Q: What does r2SCAN+U give for calcium metaborate in P2₁/c?
A: The shear modulus G is 107 GPa and the Young modulus is 265 GPa.

Q: What does Boltzmann equation in r2SCAN+U give for La4MgMo2O12 in C2/m (temperature: 300, grain: 50)?
A: The average frequency-normalised phonon broadening at 300 K from r2SCAN+U Boltzmann transport calculations is 9.03 %.

Q: What does DFT (r2SCAN) give for Sc₂N in R3̄m?
A: The spin polarization P of the electric current (P < 0 for minority spin) is 0.00 %, the min. plasma freq. over all directions is 2.05 eV, the plasma frequency maximized over polarization directions is 4.08 eV, the resistivity–mean free path product is 13.2 10⁻¹⁶ Ω m², the (ρλ)_min (best transport axis) is 9.9 10⁻¹⁶ Ω m² and the ρ0λ along the worst transport axis is 39.5 10⁻¹⁶ Ω m².

Q: What does DFT (r2SCAN) give for Ba₃CaSi₈ in R32?
A: The shear modulus G is 37 GPa and the Young modulus is 92 GPa.

Task: estimate the DFT (r2SCAN) result for ZrSn2O6 in P42/mnm.
Answer: total magnetic moment per atom 0.0 Bohr magnetons per atom

Q: What does hybrid DFT (HSE06) give for Mg5VO6 in C2/m?
A: The calculated smallest valence-to-conduction band separation at the same k-point is 3.43 eV.

Task: estimate the hybrid DFT (HSE06) result for Mg₄Te₃Se in P4̄m2.
Answer: calculated smallest valence-to-conduction band separation at the same k-point 3.05 eV

Task: estimate the DFT (r2SCAN) result for monoclinic rubidium tantalate (001) (remark: may be polar).
Answer: surface energy per unit area 1.0 J m-2

Q: What does r2SCAN+rVV10 give for Zn₄TeS₃ in Pmn2₁?
A: The highest AO figure of merit for longitudinal acoustic waves is 1.79 10⁻¹⁵ s³/kg, the maximum n⁷p²/(ρv) for Brillouin scattering is 68.7 10⁻⁹ m² s/kg, the pressure coefficient of the mean refractive index is 1.00 10⁻³ per GPa and the maximum stress-optic constant C is 15.5 per TPa.

Q: What does DFT (r2SCAN) give for Ti₆C₄As in Cmcm?
A: The total magnetic moment per atom is 0.0 Bohr magnetons per atom.

Q: What does DFT (r2SCAN) give for Hf2Ag in I4/mmm?
A: The theoretical density is 12.58 g/cm³, the ΔE vs. competing phases is -32 meV atom⁻¹, the cohesive energy (E_coh) is 5.30 eV/atom and the total density of states (TDOS) at EF is 0.37 per eV per atom.

Task: estimate the r2SCAN+rVV10 result for BaAl₂Se₂S₂ in Cccm.
Answer: theoretical density 3.63 g/cm³, ΔE vs. competing phases 7 meV atom⁻¹ and cohesive energy (E_coh) 4.66 eV/atom

Task: estimate the hybrid DFT (HSE06) result for Cu2ZnSiS4 in Pc.
Answer: κ_lat (a axis, 300 K, HSE06 BTE) 5.24 W/mK, phononic thermal conductivity κph parallel to the crystallographic b axis at 300 K from the BTE at the HSE06 level 4.71 W/mK, c-axis lattice thermal conductivity at 300 K from the Boltzmann transport equation with HSE06 4.92 W/mK, mean free path above which phonons carry half of the heat at 300 K (Boltzmann transport, HSE06) 155.3 nm, mean lattice contribution to the thermal conductivity at 300 K with all elements monoisotopic (Boltzmann equation, HSE06) 4.92 W/mK and 4-phonon scattering normalised by total scattering for heat-transporting modes at 300 K (phonon Boltzmann equation, HSE06 hybrid DFT) 12.4 %

Task: estimate the DFT (r2SCAN) result for TlIn₂GaTe₄ in I222.
Answer: volume per atom 33 Å³ per atom

Task: estimate the DFT (r2SCAN) result for BaRh2Ga2 in Fddd.
Answer: total magnetic moment per atom 0.0 Bohr magnetons per atom

Q: What does DFT (r2SCAN) give for PdAu4 in C2/m?
A: The volume per atom is 17 Å³ per atom.

Q: What does r2SCAN with the gap of HSE06, with independent particles give for MgGa2GeN4 in I-42m?
A: The film k at 532 nm is 0.00 and the index of refraction of the film at 532 nm is 2.26.

Task: estimate the DFT (r2SCAN) result for La₂Fe₂Se₅ (010) in Cmc2₁.
Answer: valence band maximum below the vacuum level 5.1 eV

Q: What does Boltzmann equation in r2SCAN give for 2H-AgCoO2 in P63/mmc?
A: The proportion of κL due to wave-like phonon tunnelling at 300 K (Boltzmann equation, r2SCAN) is 0.14 %, the ratio of maximum to minimum directional lattice thermal conductivity at 300 K from the Boltzmann transport equation with the r2SCAN functional is 2.44, the lattice contribution to the thermal conductivity along the least conducting axis at 300 K, calculated by solving the BTE with the r²SCAN functional is 38.09 W/mK, the mean fractional phonon linewidth at T = 300 K from r²SCAN Boltzmann transport calculations is 0.43 % and the average lattice thermal conductivity at 300 K (r2SCAN) is 74.8 W/mK.

Task: estimate the Boltzmann equation in r2SCAN+U result for magnesium tantalate in Pc.
Answer: fraction of the lattice thermal conductivity from wave-like tunneling at 300 K in r2SCAN with a Hubbard U correction 6.47 %, ratio of maximum to minimum directional lattice thermal conductivity at 300 K from the Boltzmann transport equation with r2SCAN+U 1.71, lattice thermal conductivity along the least conductive direction at 300 K (BTE, r2SCAN+U) 5.02 W/mK, mean relative phonon linewidth at 300 K (r2SCAN+U) 2.1 % and average lattice thermal conductivity at 300 K from the Boltzmann transport equation with r2SCAN+U 6.89 W/mK

Task: estimate the r2SCAN+rVV10 result for HgCd₄S₅ (112̄6) in R3m (remark: perhaps lowered by a distortion).
Answer: surface energy per unit area 0.7 J m-2

Q: What does r2SCAN+rVV10 give for YScZn in P4/nmm?
A: The spectral width of the hyperbolic region is 0.00 eV, the C*ab is 8, the L* is 77, the a* value is 0.00, the yellowness (b*) is 8 and the minimum principal-axis plasma energy ħω_p,min is 1.55 eV.

Task: estimate the r2SCAN, from the optical spectrum result for CoPbGe in F4̄3m.
Answer: ωp,intra 3.90 eV

Task: estimate the DFT (r2SCAN) result for NdAg₂Si₂ in I4/mmm.
Answer: volume per atom 19 Å³ per atom
In the lab, NdAg2Si2 (I4/mmm) shows a volume of 18.97 Å³/atom (diffraction).

Task: estimate the phonons at Γ and the response to a field (r2SCAN) result for BeZnSi₂P₄ in I4̄.
Answer: ε_static as supplied to AMSET 10.6 and effective polar optical phonon energy 58 meV

Q: What does DFT (r2SCAN) give for Sr₂Au₃Bi (102) in Fmmm?
A: The work function Φ is 3.6 eV.

Task: estimate the Meep, on r2SCAN with the gap of HSE06 result for Ba₃Ir₂O₉ in R3̄m.
Answer: wire grid polarizer contrast ratio at 248 nm 5.2 dB and WGP transmission T (λ = 248 nm) 60 %

Q: What does DFT (r2SCAN) give for In₂AsP (001) in P4̄m2?
A: The surface energy per unit area is 0.8 J m-2.

Task: estimate the Boltzmann equation in the hybrid HSE06 result for GaGeO₃ in P3̄1m.
Answer: coherence (tunnelling) conductivity normalised to total κL at 300 K (HSE06 + BTE) 1.62 %, HSE06 Boltzmann-transport lattice thermal conductivity anisotropy (highest/lowest direction) at 300 K 1.41, HSE06-BTE phonon thermal conductivity at 300 K, minimised over all directions 20.32 W/mK, mean frequency-normalised phonon linewidth at 300 K from HSE06 Boltzmann transport 1.29 %, orientationally averaged κph at T = 300 K from the BTE with HSE06 force constants 25.93 W/mK and isotropically averaged κph for 20 nm grains at 300 K at the HSE06 level 5 W/mK

Task: estimate the DFT (r2SCAN) result for In₅Se₅Br (010) in Pmn2₁.
Answer: valence band maximum below the vacuum level 5.3 eV

Task: estimate the r2SCAN+rVV10 result for Pt2Ge3 in Pnma.
Answer: volume per atom 17 Å³ per atom

Task: estimate the DFT (r2SCAN) result for Hg₂SnSiAs₄ (101) in I4̄.
Answer: surface energy per unit area 0.5 J m-2